DFT results

HISS run on Na₂MnSnI₆ [R3] (remark: without LO-TO splitting) finished: top zone-centre optical mode = 146 cm-1
HSE06 run on ZnAl₃ [P6̄m2] finished: compression modulus = 74 GPa
MACE-MPA-0 (machine-learned potential) run on macedonite (lead titanium oxide) (remark: doubtful: it relaxed to a cell whose proportions differ from the given one's by over 8%) finished: volume = 14 Å³/atom; vs experiment: volume 12.63 Å³/atom (diffraction)
LDA run on Ba₂SrRuSe₆ [I4/m] finished: net magnetization = 0.1 μB per atom
PBEsol run on wolframite-type magnesium molybdate (remark: without LO-TO splitting) finished: top zone-centre optical mode = 886 cm-1
HISS run on CdZr2N [R-3m] finished: calculated E_g = 0.0 eV
HSE06 run on SrNiSi₂ [C2/m] finished: D(E) averaged from about 0.4 eV below to about 0.4 eV above E_F = 0.255 states/eV per atom
LDA run on GeSe2 [I41/amd] finished: lowest ω_opt(Γ) (< 0 if imaginary) = 31.98 cm-1
SevenNet-l3i5 (machine-learned potential) run on YNi₂Cu₄ [I4/mmm] finished: lowest ω_opt(Γ) (< 0 if imaginary) = 95.11 cm-1
HSE06 run on rubidium hexafluorobromate(V) (RbBrF₆) [R3̄m] finished: ΔH_f = -1.4 eV/atom
PBEsol run on KLiSe [P4/nmm] finished: unit cell dimension a = 4.458 angstrom, lattice constant c = 7.187 angstrom, volumetric mass density = 2.907 g cm⁻³, average nearest-neighbor distance ⟨d_NN⟩ = 2.851 angstrom; vs experiment: a = 4.517, c = 7.241 Å (diffraction)
r2SCAN run on LiFeF₆ [R3̄] (remark: doubtful) finished: m_e* = 4.95 mₑ
PBEsol run on In₂GaNSb₂ [P3m1] finished: volume = 26 Å³/atom
LDA run on HfMnPdRh [F4̄3m] finished: volume = 15 Å³/atom
PBEsol run on TaVPt₂Al₂ [P4̄m2] finished: compression modulus = 176 GPa
HLE17 run on Sr₂CaSnTe₄ [P2/m] finished: hole conductivity effective mass (directional harmonic mean) = 0.829 mₑ
PBEsol run on CaCdBi [I4/mmm] (remark: without LO-TO splitting) finished: top zone-centre optical mode = 179 cm-1
PET-OMAD-S (machine-learned potential) run on Y₃GaSe₂ [Immm], -1% isotropic strain within the (001) plane finished: energy difference ΔE with respect to the unstrained lattice = 1.862 meV per atom, average in-plane stress (σ_xx + σ_yy)/2 (tensile > 0) = -1.258 GPa
r2SCAN run on V₃Cu₂ [I4/mmm], under 3 GPa (remark: without LO-TO splitting) finished: top zone-centre optical mode = 323 cm-1
BEEF-vdW run on NbIn₃ [I4/mmm] finished: D(E) averaged from about 0.2 eV below to about 0.2 eV above E_F = 0.230 states/eV per atom, average Fermi velocity = 2.688 10⁵ m/s
vdW-DF3-opt2 run on WSi [P4/nmm] finished: D(E) averaged from about 0.2 eV below to about 0.2 eV above E_F = 0.249 states/eV per atom, average Fermi velocity = 4.631 10⁵ m/s
mTASK run on CsRbCd₂P₂ [P4mm], -1.6% isotropic strain within the (001) plane finished: calculated E_g = 1.5 eV
r²SCAN+D3(BJ) run on β-GaSe [P63/mmc], +1.5% uniaxial strain along [1-100], other dimensions held (remark: without LO-TO splitting) finished: top zone-centre optical mode = 307 cm-1; vs experiment: unstrained GaSe (hexagonal layered (beta), P63/mmc): highest zone-centre phonon 306.4 cm⁻¹ (single crystal, Raman scattering)
revTPSS run on LiMg₂NTe [P4/mmm] finished: m_e* = 0.15 mₑ
PBEsol run on hexagonal beryllium nitride, +1.2% isotropic strain within the (0001) plane (remark: without LO-TO splitting) finished: top zone-centre optical mode = 1116 cm-1
DD-r²SCANH run on ScInAl₂N₄ [P4̄m2], under 7.5 GPa finished: calculated minimum direct energy gap = 3.891 eV
PBEsol run on InAl₄P₄Sb [R3m], uniaxial [112̄0] strain of -3% finished: lowest ω_opt(Γ) (< 0 if imaginary) = 37.30 cm-1
AM05 run on NiCu₂ [I4/mmm], uniaxial [110] strain of -2.4% finished: volume = 11 Å³/atom
PBEsol run on Cs2Ga2Br5Cl [P1] finished: isotropic shear modulus μ (Hill approximation) = 2.62 GPa, polycrystalline Young's modulus (Hill) = 7.01 GPa, highest Γ-point phonon frequency of the simulation cell = 324.9 cm-1, Poisson's ratio (Voigt–Reuss–Hill average) = 0.339, polycrystalline longitudinal sound velocity = 1.703 km s⁻¹, polycrystalline transverse sound velocity = 0.841 km s⁻¹
PBEsol run on LiAuTe [P63mc] (remark: without LO-TO splitting) finished: top zone-centre optical mode = 237 cm-1
PBEsol run on SrCu2Te2 [P-3m1] (remark: without LO-TO splitting) finished: top zone-centre optical mode = 159 cm-1
HSE06 run on Ni₂Cu [P3̄m1] (remark: doubtful) finished: volume = 11 Å³/atom